Computed values

PET-OMAD-S (machine-learned potential) predicts that the rubidium potassium platinum carbide RbKPtC2 (P3m1, no. 156) has a cell volume per atom of 24.5 Å³/atom.
PET-OMat-S (machine-learned potential) predicts that the Ta-Rh compound TaRh (P4/mmm, no. 123) has a cell volume per atom of 15.9 Å³/atom.
r2SCAN gives Hg2Zn4S5Se (R3m) a cell volume per atom of 22.1 Å³/atom.
PET-MAD-S 1.6 (machine-learned potential) gives ZrS (zirconium monosulfide) (P4/nmm, no. 129) ((001) in-plane biaxial strain of -1%) (remark: doubtful: it relaxed to a cell whose proportions differ from the given one's by over 8%) a cell volume per atom of 18.5 Å³/atom. In experiments on unstrained ZrS (P4/nmm), the volume is 19.88 Å³/atom (diffraction).
PBEsol gives Cu2OSe (Cc) a cell volume per atom of 14.5 Å³/atom.
r2SCAN predicts that the Ba-Zn compound Ba3Zn2 (P-3m1, no. 164) has a cell volume per atom of 40.4 Å³/atom.
Stillinger-Weber (force field) gives Zn2Hg3STe4 (Cm) a cell volume per atom of 29.6 Å³/atom.
PBEsol gives PtCuAgZn (P4mm) a cell volume per atom of 14.0 Å³/atom.
EAM (force field) predicts that the Cu-Al compound Cu3Al (P63/mmc, no. 194) has a cell volume per atom of 11.6 Å³/atom.
r2SCAN predicts that Mn3Si (trimanganese silicide) (Pm-3n, no. 223) (remark: doubtful) has a cell volume per atom of 11.3 Å³/atom. As measured, Mn3Si (Fm-3m) has a volume of 11.71 Å³/atom (diffraction).
PBEsol predicts that ordered In0.25Ga0.25Al0.5Sb0.5As0.5 (Cm, no. 8) has a cell volume per atom of 26.9 Å³/atom.
LDA predicts that ordered Mg0.25Cd0.75Se0.75S0.25 (R3m, no. 160) has a cell volume per atom of 25.8 Å³/atom.
HSE06 predicts that Mg3Be4Se2Te5 (R3m, no. 160) has a cell volume per atom of 25.1 Å³/atom.
PBEsol gives the Mn-Nb-Pt compound MnNbPt2 (P4/mmm, no. 123) a cell volume per atom of 14.6 Å³/atom.
PBEsol gives Mn6N (P-31m) (-1.6% biaxial strain in the (0001) plane) a cell volume per atom of 9.5 Å³/atom.
r2SCAN+rVV10 predicts that the platinum aluminum germanide PtAl4Ge (P4/mmm, no. 123) has a cell volume per atom of 17.6 Å³/atom.